{"compound": "Nb1 Se2", "system": "2D sheet, uniaxial strain εxx = +1%, x ∥ shortest lattice vector", "method": "rev-vdW-DF2", "computed band-gap energy [eV]": 0.00}
{"compound": "cubic SrTiO3", "method": "GW (G0W0 from PBE)", "computed band-gap energy [eV]": 3.32, "experimental value": "band gap = 3.2 eV (bulk)"}
{"compound": "Cd1 Se2 Sn1", "space_group": "P4mm", "method": "HSE06", "computed band-gap energy [eV]": 0.00}
{"compound": "Al3 N7 Sc4", "space_group": "R-3m", "method": "PBEsol", "computed band-gap energy [eV]": 0.33}
{"compound": "Au1 Na1 O8 Re2", "space_group": "I-4", "system": "at p = 3 GPa", "method": "PBE", "computed band-gap energy [eV]": 1.14}
{"compound": "ordered In0.2Ga0.6Al0.2N", "space_group": "P1", "system": "P1 atomic arrangement with 60% mixed pairs", "method": "HSE06@PBE", "computed band-gap energy [eV]": 2.44}
{"compound": "monoclinic wolframite ScNbO4", "system": "-1% (001) biaxial strain", "method": "HSEsol", "computed band-gap energy [eV]": 5.02, "experimental value": "unstrained ScNbO4 (monoclinic wolframite-type, P2/c): band gap = 4.8 eV (powder, UV-vis diffuse reflectance)"}
{"compound": "F2 N1 Na4 P1", "space_group": "P3m1", "method": "LAK", "computed band-gap energy [eV]": 0.00}
{"compound": "ordered Ba0.5Sr0.5TiO3", "space_group": "Fm-3m", "method": "RPBE", "computed band-gap energy [eV]": 1.73, "experimental value": "Ba0.5Sr0.5TiO3 (alloy, Pm-3m): optical gap = 3.05 eV (film, spin-coated at 5500 rpm on Si, annealed at 850 C, Tauc plot from reflectance)"}
{"compound": "Cd1 Cu2 Se4 Si1", "space_group": "I-4", "method": "PBEsol", "computed band-gap energy [eV]": 0.42}
{"compound": "B2 RbBr", "method": "GW (G0W0 from LDA)", "computed band-gap energy [eV]": 6.34, "experimental value": "RbBr (rocksalt, Fm-3m): band gap = 7.4 eV"}
{"compound": "orthorhombic MgGeN2", "system": "-2.25% biaxial strain parallel to (001), zero out-of-plane strain", "method": "HSE06@PBE", "computed band-gap energy [eV]": 4.26, "experimental value": "MgGeN2 (Pna21): band gap = 4.28 eV (film, optical transmittance)"}
{"compound": "gamma-InSe", "space_group": "R3m", "method": "r2SCAN+D3(BJ)-ATM", "computed band-gap energy [eV]": 0.84, "experimental value": "band gap = 1.29 eV (γ)"}
{"compound": "raspite-type PbWO4", "method": "HSE06", "computed band-gap energy [eV]": 3.62, "experimental value": "optical gap = 3.75 eV (6 K, exciton band from reflectance with Kramers-Kronig analysis)"}
{"compound": "ordered Si2.25Ge0.75N4", "space_group": "P1", "system": "-1.5% biaxial strain parallel to (100), zero out-of-plane strain", "method": "r2SCAN", "computed band-gap energy [eV]": 4.90}
{"compound": "Al1 As3 In5 P3", "space_group": "P3m1", "system": "shear strain of +5.4% between the [11-20] and [1-100] directions", "method": "HSE06@PBE", "computed band-gap energy [eV]": 0.78}
{"compound": "Hf1 Nb1 O8 Zr2", "space_group": "C222", "method": "PBEsol", "computed band-gap energy [eV]": 0.00}
{"compound": "C1 Ga2 S1", "space_group": "R3m", "method": "HSE06@PBE", "computed band-gap energy [eV]": 1.78}
{"compound": "C2 N3 Ta2 W3", "space_group": "P3m1", "system": "+0.5% (0001) biaxial strain", "method": "PBE", "computed band-gap energy [eV]": 0.00}
{"compound": "Pb3 Pt2 S4 Se1", "space_group": "Cm", "method": "PBE", "computed band-gap energy [eV]": 0.00}
{"compound": "Mg1 Te4 Y2", "space_group": "P-6m2", "system": "+1% (0001) biaxial strain", "method": "HSE06@PBE", "computed band-gap energy [eV]": 1.91}
{"compound": "C2 Si1 W1", "space_group": "P63mc", "system": "at p = 5 GPa", "method": "PW91", "computed band-gap energy [eV]": 0.00}
{"compound": "Cr1 Na1 Se2", "space_group": "R-3m", "system": "+3% (0001) biaxial strain", "method": "HSE06", "computed band-gap energy [eV]": 1.35}
{"compound": "Ga3AlN4", "space_group": "P3m1", "system": "+1% biaxial strain in the (0001) plane", "method": "PBEsol", "computed band-gap energy [eV]": 2.23, "experimental value": "Al0.25Ga0.75N (alloy): optical gap = 4.2 eV (film, nanostructure, 10 K, approximate absorption edge, waveguide layer in GaN quantum dot heterostructure, photoluminescence excitation)"}